## wurtzite cadmium monosulfide (#186)
HSE06+D3 results
remark: of the electrons alone, at long wavelengths
refractive index: 2.26
birefringence Δn: 0.0168
measured: refractive index 2.44 (single crystal, at 633 nm, light polarisation listed as parallel, [100] acoustic wave), size of the birefringence 0.014 (single crystal, at 550 nm)

## RTA (#33)
RPBE results
static dielectric constant κ: 18.8

## calcite-type magnesium carbonate
PBE results
bulk elastic modulus: 103 GPa
measured: bulk modulus 108 GPa (calcite-type rhombohedral, 300 K, powder XRD in diamond-anvil cell)

## Ca3Fe2Si3O12 (#230)
PBE+D3 results
spin contribution to the Fe magnetic moment: 3.83 μ_B

## Ba4Ge3S9Cl2 (#173)
rev-vdW-DF2 results
formation energy from the elements: -1.48 eV atom⁻¹

## Re2C (P63/mmc)
vdW-DF3-opt2 results
cell length a: 2.849 Å
cell length c: 9.865 Å
measured: a = 2.842, c = 9.858 Å (powder XRD)

## chalcopyrite copper thiogallate (#122)
SCAN results
volume: 18.5 Å^3/atom
measured: volume 18.75 Å³/atom (diffraction)

## C14 ScMn2 (#194)
revPBE results
spin contribution to the Mn magnetic moment: 1.93 μ_B

## corrosive sublimate (#62)
r2SCAN results
formation energy from the elements: -0.79 eV atom⁻¹
measured: formation enthalpy -224 kJ/mol (298 K)

## hambergite (Be2(BO3)(OH))
r2SCAN results
static dielectric constant κ: 4.7

## alamosite (lead(II) metasilicate)
vdW-DF2 results
formation energy from the elements: -2.37 eV atom⁻¹
measured: formation enthalpy -273.83 kcal/mol (alamosite)

## Sc-Pb compound Sc5Pb3 (#193)
r2SCAN, corrected for spin-orbit coupling results
formation energy from the elements: -0.61 eV atom⁻¹
measured: formation enthalpy -490 kJ/mol, or -0.635 eV per atom (give or take 0.03, by direct synthesis calorimetry)

## EuIr2Si2 (europium iridium silicide) (#139)
r2SCAN+D4 results
spin contribution to the Eu magnetic moment: 6.67 μ_B

## calcite-type manganous carbonate
BLYP results
bulk elastic modulus: 89 GPa
measured: bulk modulus 108 GPa (compression equation of state)

## AgAlTe2 (I-42d)
r2SCAN+D4 results
theoretical minimum direct energy gap: 1.75 eV
measured: band gap 2.35 eV

## Zr-Ga compound Zr2Ga (#140)
HSEsol results
cell length a: 6.644 Å
cell length c: 5.390 Å
measured: a = 6.708, c = 5.437 Å (diffraction)